Computed values

Crystal	Symmetry	System	expt.	Method	Result
Zn4As8O7	P3, No. 143	carriers: electrons	-	HSE06	limited electron density-of-states effective mass (HSE06) 0.44 m₀
NaLi2PO4	Pmn21, No. 31	-	-	r2SCAN	highest piezoelectric coupling k² for thickness-longitudinal vibration 5.5 %; maximum longitudinal piezoelectric coefficient d33 7.2 pC/N; largest e33 over all crystal orientations 0.63 C/m2; largest transverse piezoelectric stress coefficient e31,f of a film clamped in plane 0.67 C/m2; maximum piezoelectric voltage constant g33 122.9 mV m/N; maximum energy harvesting figure of merit e31,f²/ε 8.1 GPa
CsTaO3	P21/c, No. 14	-	-	HSE06	theoretical energy band gap 5.82 eV
Sc3TaO7	C2/m, No. 12	-	-	r2SCAN	K0 158 GPa
ScInSe2	R-3m	-	-	HSE06	n-type Fermi surface complexity factor Nv*K* from HSE06 3.2; HSE06 electron effective mass along the lightest direction 0.68 m₀; HSE06 electron effective mass along the heaviest direction 0.96 m₀; minimum same-k energy spacing from the lowest conduction band to the next near the conduction band minimum in HSE06 0.21 eV; assured electron complexity factor (HSE06) 3.2; assured electron density-of-states effective mass (HSE06) 1.84 m₀
gamma-SeO2(110) surface	-	-	-	r²SCAN+rVV10	E_surf 0.58 J/m^2
Cu2FeO2(BO3) ludwigite	-	-	-	r²SCAN+U	net spin moment 0.00 μ_B/atom
Co3Ni(211) surface	Pm-3m, No. 221	-	-	r2SCAN	work function φ 4.60 eV
Cd2NiO4	C2/m, No. 12	temperature: 600, bands: hse06, carriers: holes, doping: 19	-	AMSET without the carriers' screening of phonons (r²SCAN's bands fitted to HSE06's, with spin-orbit coupling)	AMSET hole drift mobility at T = 600 K 1 cm² V⁻¹ s⁻¹; second-best-axis μp at 600 K computed with AMSET 1 cm² V⁻¹ s⁻¹; ratio of POP to total scattering rate for holes in the pristine crystal at T = 600 K 91 %; polar optical phonon scattering rate of holes in the pure crystal at 600 K 405.6 per ps; μp from AMSET at 600 K and 10¹⁹ holes/cm³ 1 cm² V⁻¹ s⁻¹; AMSET electrical conductivity at 600 K for a hole concentration of 10¹⁹ cm⁻³ 2 S/cm
Se5S	C2	-	-	HSE06	theoretical energy band gap 2.10 eV
CsTi2SbO6	R3	-	-	r2SCAN	formation energy per atom -2.66 eV/atom
Ga2Te3	Cc, No. 9	-	-	phonons at Γ and the response to a field (r²SCAN+rVV10)	ε_static as supplied to AMSET 13.2; effective polar phonon frequency in energy units 18 meV
chalcopyrite MgGeAs2	-	-	-	r2SCAN	K0 60 GPa
B3AsSe2	P3m1	-	-	r²SCAN+rVV10	modulus of rigidity (G) 49 GPa; Young's modulus (Y) 117 GPa
CuZnSi	P63/mmc, No. 194	-	-	r2SCAN	vF (rms) 11.80 10⁵ m/s; intraband plasma frequency for a-axis polarisation 7.77 eV; unscreened plasma frequency along b 7.77 eV; plasma frequency along the c axis 10.34 eV
2H delafossite CuAlO2	-	-	volume = 9.99 Å³/atom (diffraction)	HSE06	V/N 10.0 A^3/atom
Ca2Al3Zr16N21	R3m, No. 160	-	-	r2SCAN	net spin moment 0.00 μ_B/atom
W3MoS8	P-6m2, No. 187	-	-	Boltzmann equation in r²SCAN+rVV10	fractional contribution of intermode tunnelling to κph at T = 300 K from the phonon Boltzmann equation in r2SCAN 0.00 %; anisotropy factor κ_lat(max)/κ_lat(min) at T = 300 K from the BTE with the r2SCAN meta-GGA 104.97; lattice thermal conductivity along the least conductive direction at 300 K (BTE, r2SCAN) 1.75 W/(m·K); mean fractional phonon linewidth at T = 300 K from r²SCAN Boltzmann transport calculations 0.10 %; direction-averaged lattice thermal conductivity κL at 300 K from dispersion-corrected r2SCAN 123.0 W/(m·K)
Be3P2	I-42d, No. 122	-	-	r2SCAN	V/N 13.2 A^3/atom
Pr2Co3Al9	Cmcm	-	-	r2SCAN	V/N 16.3 A^3/atom
palladinite (PdO)	-	(100) slab	-	r2SCAN	E_surf 1.30 J/m^2
La2In2BiSb3	Pm	(11-2) surface	-	r²SCAN+rVV10	E_surf 0.73 J/m^2
MgTi3N4	I4/mmm	-	-	r2SCAN	modulus of rigidity (G) 206 GPa; Young's modulus (Y) 492 GPa
Ta6InSb	Pm-3	(111) surface	-	PBEsol	work function φ 4.10 eV